* ZrTaSi2 (P4/mmm): MACE-MPA-0 (machine-learned potential) bulk modulus 130 GPa
* Nb3TaN4 (P-6m2): DFT-PBEsol bulk modulus 347 GPa
* GeSiC2 (R3m), -1.2% biaxial strain in the (11-20) plane: DFT-PBEsol bulk modulus 199 GPa
* BAl2As2Sb (I-4m2): DFT-PBEsol bulk modulus 76 GPa
* cristobalite-type BAsO4, at p = 9 GPa: DFT-PBEsol bulk modulus 85 GPa [experiment: BAsO4 (I-4): bulk modulus 49 GPa (powder, high-pressure X-ray diffraction)]
* Al4P3As (R3m): DFT (LDA) bulk modulus 86 GPa
* hexagonal Na3Sb: DFT-PBEsol bulk modulus 20 GPa
* HfNbCN (I4_1md): DFT-PBEsol bulk modulus 288 GPa
* α-Mg3Sb2, at p = 3 GPa: DFT-PBEsol bulk modulus 57 GPa [experiment: Mg3Sb2 (trigonal CaAl2Si2-type, P-3m1) at ambient pressure: bulk modulus 38 GPa (300 K, equation of state fit to powder XRD)]
* wurtzite InN (P6_3mc), at p = 15 GPa: DFT-PBEsol bulk modulus 201 GPa [experiment: InN (wurtzite, P63mc) at ambient pressure: bulk modulus 140 GPa (X-ray)]
* half-Heusler LiInGe (F-43m): DFT-PBEsol bulk modulus 48 GPa
* fergusonite LaNbO4 (C2/c), at p = 4 GPa: PET-OMAD-S (machine-learned potential) bulk modulus 116 GPa [experiment: LaNbO4 (C2/c): bulk modulus 111 GPa (high-pressure study to 3.3 GPa)]
* rock-salt TiB (Fm-3m): optB88-vdW bulk modulus 173 GPa
* MgZnO2 (Cm): PET-OMAD-S (machine-learned potential) bulk modulus 129 GPa
* Nb4Fe4Sb3As (P-43m): DFT-PBEsol bulk modulus 188 GPa
* B2 YIn (Pm-3m): PET-OMAD-S (machine-learned potential) bulk modulus 59 GPa